[DFT-HSE06] HgCd2SSe2 (Cm, no. 8): enthalpy of formation = -0.61 eV per atom
[HSE06@PBE] Li2PbO3 (Cmc21, no. 36): computed electronic band gap = 2.53 eV
[DFT (LDA)] Al4Se4BrClI2 (P1, no. 1) (remark: doubtful): electron effective mass = 0.44 m₀
[OFR2] Y4LuP5 (I4/m, no. 87): DOS within ~0.2 eV of E_F = 0.098 states/eV per atom
[DFT-r2SCAN] Nb3Mo2Ru (Cmmm, no. 65), +0.75% biaxial strain in the (001) plane: lattice constant a = 4.553 angstrom, length of lattice vector b = 13.69 angstrom, c lattice constant = 6.370 angstrom, crystallographic density D_x = 9.563 g cm⁻³, mean NN distance = 2.771 angstrom, shortest Ru–neighbor distance in the first coordination shell = 2.773 angstrom
[DFT-PBEsol] R-Nb2O5 (C2/m, no. 12), +1% biaxial strain in the (010) plane: V/N = 14.0 Å^3/atom; vs experiment: unstrained Nb2O5 (C2/m): volume 14.64 Å³/atom (diffraction)
[PBEsol+DMFT] Ni2MnGa (I4/mmm), at 15 GPa: computed electronic band gap = 0.00 eV; vs experiment: Ni2MnGa (phase not stated) at ambient pressure: band gap 0 eV (metallic, no gap)
[HSE12s] Rh7Ag (Fm-3m): frequency of the lowest Γ-point optical mode (negative values denote imaginary frequencies) = 103.4 cm-1
[DFT-HSE06] BaZrHf2O7 (C2, no. 5): computed electronic band gap = 5.22 eV
[MACE-MPA-0 (machine-learned potential)] GeTi4C4Sn (I-4): bulk modulus K = 108 GPa
[PET-OMat-S (machine-learned potential)] La2Pt3Ag3 (Amm2): V/N = 21.7 Å^3/atom
[DFT-PBEsol] HfTi4MoSi4 (P4/m), +2.4% uniaxial strain along [110]: computed electronic band gap = 0.00 eV
[DFT-PBEsol] SrCaPt2O6 (C2/m, no. 12): hole effective mass (harmonic mean over directions) = 1.999 m₀, VRH shear modulus G = 72.56 GPa, VRH Young's modulus = 189.2 GPa, polycrystalline Poisson's ratio ν (Hill average) = 0.304, longitudinal acoustic velocity (polycrystalline average) = 5.456 km s⁻¹
[SCAN+rVV10] ordered GeS1.5Te0.5, free-standing 2D crystal, +1.6% biaxial strain in its plane: computed electronic band gap = 0.00 eV
[DFT-PBEsol] Sc2Te3 (Fddd, no. 70), at 2 GPa: V/N = 27.2 Å^3/atom; vs experiment: Sc2Te3 (Fddd) at ambient pressure: volume 29.41 Å³/atom (298 K, diffraction)
[optB88-vdW] LiAgCu4Ga2S8 (Amm2, no. 38), at 15 GPa: computed electronic band gap = 0.00 eV
[DFT (LDA)] In4Al2P3As3 (P3m1, no. 156): computed electronic band gap = 0.42 eV
[DFT (LDA)] Li2ZnTi3O8 (P213, no. 198), +1.6% biaxial strain in the (001) plane: computed electronic band gap = 3.10 eV
[OFR2] LaRhNiSnSb (P4/nmm, no. 129): DOS within ~0.2 eV of E_F = 0.626 states/eV per atom
[DFT (LDA)] Zr3Co2Cu3 (P-62m, no. 189), -2.25% uniaxial strain along [0001], other dimensions held: DOS within ~0.2 eV of E_F = 0.863 states/eV per atom
[DFT (LDA)] CoCuSn6 (R-3): V/N = 22.1 Å^3/atom
[DFT-PBEsol] YTaO4 (Cmc21, no. 36), -3% uniaxial strain along [001]: V/N = 12.8 Å^3/atom; vs experiment: unstrained YTaO4 (P2/c): volume 12.21 Å³/atom (diffraction)
[DFT-PBEsol] ReTe2 (P-3m1, no. 164): magnetic moment per atom = 0.34 μ_B/atom
[DFT-r2SCAN] MnCoF6 (R-3, no. 148) (remark: doubtful): hole effective mass (harmonic mean over directions) = 3.252 m₀
[PBEsol+DMFT] V3Se4 (P-1, no. 2), -0.75% uniaxial strain along [001]: largest paramagnetic-state d-shell local moment at long times = 2.163 μB, largest equal-time local magnetic moment of any d shell = 2.583 μB
[DFT-HSE06] Ga2Al2NP3 (P3m1, no. 156), +3% uniaxial strain along [0001], other dimensions held: mean NN distance = 2.214 angstrom, shortest P–neighbor distance in the first coordination shell = 2.309 angstrom, longest center-to-vertex distance in the P coordination polyhedron = 2.421 angstrom
[DFT-HSE06] TiVIr6 (P-6m2, no. 187), at 20 GPa: DOS within ~0.2 eV of E_F = 0.315 states/eV per atom
[DFT-r2SCAN] Mg6Ir2Ag (P-3m1, no. 164): V/N = 17.0 Å^3/atom
[DFT-HSE06] Y5ScAl2O2 (Amm2, no. 38): DOS within ~0.2 eV of E_F = 0.569 states/eV per atom
[HSE03] Pd5PtC2 (C2, no. 5): V/N = 13.1 Å^3/atom
[BEEF-vdW] InZr4TiN4 (Cm, no. 8): DOS within ~0.2 eV of E_F = 0.433 states/eV per atom
[DFT (LDA)] C8H6Br4 (P-1), at 2 GPa: V/N = 12.0 Å^3/atom; vs experiment: C8H6Br4 (P-1) at ambient pressure: volume 14.70 Å³/atom (100 K, diffraction)